First-principles data

compound  space group  case  theory  cell volume per atom [A^3/atom]  measured
tetragonal barium metatitanate  #99  -2% [100] uniaxial strain  SevenNet-l3i5 (machine-learned potential)  13.4  unstrained BaTiO3 (P4mm): volume 12.85 Å³/atom (diffraction)